DFT-r2SCAN gives rock-salt CaTe (Fm-3m) an energy of formation of -1.93 eV/atom. When CaTe (Fm-3m) is measured, the formation enthalpy is -263.6 kJ/mol (B1, 298.15 K).

DFT-HSE06 gives LiMn2FeO6 (R3) an energy of formation of -1.72 eV/atom.

r2SCAN+rVV10 predicts that CaBi2O2F (P-3m1) has an energy of formation of -2.10 eV/atom.

DFT-r2SCAN predicts that KTh2V3O12 (Fddd) has an energy of formation of -3.12 eV/atom.

r2SCAN+rVV10 gives NaTa4O6 (P4/mmm) an energy of formation of -2.51 eV/atom.

DFT-r2SCAN predicts that La4Sb3 (I-43d) has an energy of formation of -1.33 eV/atom. In experiments on it, the formation enthalpy is -832.1 kJ/mol (300 K, direct-reaction isoperibol calorimetry).

r2SCAN+U predicts that Ni3FeO4 (C2/m) has an energy of formation of -1.28 eV/atom.

DFT-r2SCAN gives BaCu2Te2 (Pnma) an energy of formation of -0.87 eV/atom.

r2SCAN+rVV10 gives Cs2CuGeBr2Cl4 (I4/mmm) (non-spin-polarized) an energy of formation of -1.42 eV/atom.

DFT-PBEsol predicts that MgZrAu2 (Fm-3m) has an energy of formation of -0.63 eV/atom.

r2SCAN+rVV10 predicts that KSrTiNbO6 (F-43m) has an energy of formation of -3.16 eV/atom.

DFT-r2SCAN gives K2MnP2 (Ibam) an energy of formation of -0.52 eV/atom.